Calculated properties

PET-OMAD-S (machine-learned potential) run on magnesium mercury selenide (MgHg3Se4) (P-43m) finished: volume = 28 Å³/atom
GGA-PBEsol run on WTi3CN (Amm2) finished: volume = 12 Å³/atom
optPBE-vdW run on MgCu2GeTe4 (I-42m), at 6 GPa finished: volume = 27 Å³/atom
BEEF-vdW run on WMoPt2Al4 intermetallic (Pmmm) finished: volume = 15 Å³/atom
r²SCAN run on GeS2 (I-42d), at 4 GPa finished: volume = 21 Å³/atom [measured: GeS2 (I-42d) at ambient pressure: volume 22.88 Å³/atom (diffraction)]
r²SCAN run on Al2Ga2SnSb2Te (C2) finished: volume = 30 Å³/atom
vdW-DF2 run on Ni2Sn3 intermetallic (P-3m1) finished: density of states within about 0.2 eV of the Fermi level = 0.689 states/eV per atom, Drude plasma energy (mean over directions) = 6.149 eV, Drude plasma energy (in the basal plane) = 6.230 eV, Drude plasma energy (along c) = 5.981 eV, resistivity times mean free path, ρλ (mean over directions) = 9.219 10⁻¹⁶ Ω m², resistivity times mean free path, ρλ (in the basal plane) = 8.891 10⁻¹⁶ Ω m²
B3LYP run on SrMg2As2 (P-3m1) finished: volume = 26 Å³/atom
HSE run on cadmium aluminum selenide (CdAl2Se4) (Cccm) finished: volume = 24 Å³/atom [measured: CdAl2Se4 (I-4): volume 25.20 Å³/atom (diffraction)]
GGA-PBEsol run on NaCaBN2 (I-4m2) (remark: doubtful) finished: hole mass (harmonic mean over directions) = 3.602 m_e
PET-OMat-S (machine-learned potential) run on neodymium barium nitride (Nd3BaN) (Pm-3m) finished: shear modulus (Hill average) = 14.78 GPa, Young's modulus (Hill average) = 39.52 GPa, elastic constant C11 = 55.82 GPa, elastic constant C12 = 32.82 GPa, elastic constant C44 = 17.48 GPa, Poisson's ratio (Hill average) = 0.337
rVV10 run on scandium gallium sulfide (ScGaS3) (P2_1/m) finished: volume = 23 Å³/atom
HSE run on ZrAuZn2 intermetallic (P4/mmm) finished: bulk modulus = 111 GPa
PBEsol+SOC run on CeTeH (P6_3/mmc) finished: magnetic moment = 0.3 μB/atom
r²SCAN run on cesium rhodium fluoride (CsRhF6) (R-3) finished: magnetic moment = 0.2 μB/atom
MS1 run on Mg2HfZr7Zn2 intermetallic (I4mm), +3% uniaxial strain along [001] finished: volume = 22 Å³/atom
GGA-PBEsol run on CSi3 (P3m1) finished: density of states within about 0.2 eV of the Fermi level = 0.250 states/eV per atom, mean Fermi velocity = 5.555 10⁵ m/s
HSE12 run on CoMn7 intermetallic (Fm-3m), on the lattice of CoNi7 finished: magnetic moment = 3.5 μB/atom
MS2 run on HfTi2Fe3Al6 intermetallic (Imm2) (remark: doubtful: it includes the strain energy of another functional's geometry) finished: formation energy = -0.3 eV/atom
vdW-DF run on NaAuS2 (C2/m) finished: formation energy = -0.6 eV/atom
HSE run on Mg5SSe4 (I4/mmm) finished: computed smallest direct gap = 3.002 eV
DD-r²SCANH run on beryllium magnesium zinc sulfide (BeMgZn2S4) (P-42m), -1.5% biaxial strain in the (100) plane finished: computed smallest direct gap = 4.874 eV
r²SCAN run on NaCd2InSe2S2 (Fmm2) finished: computed smallest direct gap = 1.689 eV
HSE run on InGa2PAs2 (I-4m2) finished: computed band gap = 1.2 eV
GGA-PBEsol run on YAuOSe (Cmme) finished: elastic Debye temperature = 270.0 K
HSE12s run on Pb3S2Se (P4/mmm) finished: computed smallest direct gap = 0.636 eV
HSE run on Cd2Be2S3Se (R3m), -1% uniaxial strain along [1-100] finished: computed band gap = 2.6 eV
r²SCAN run on Cs3RbAuI2Cl (Pm) (remark: without LO-TO splitting) finished: highest zone-center phonon = 105 cm-1
HSE run on strontium zinc phosphide (SrZn2P2) (P-3m1) (remark: doubtful: it includes the strain energy of another functional's geometry) finished: formation energy = -0.8 eV/atom
r²SCAN run on LaRh2Zn4 intermetallic (I4/mmm), on the lattice of LaRh2Cu4 finished: resistivity from phonons at 300 K (in the basal plane) = 21.03 μΩ cm, resistivity from phonons at 300 K (along c) = 42.98 μΩ cm, electron-phonon coupling constant λ = 0.459, electrons' mean free path at 300 K = 6.080 nm
HISS run on MgS (R3m) finished: computed smallest direct gap = 5.094 eV
PET-OMat-S (machine-learned potential) run on Zr4Si2CN (P-3m1), on the lattice of Ti4Si2CN (remark: without LO-TO splitting) finished: highest zone-center phonon = 723 cm-1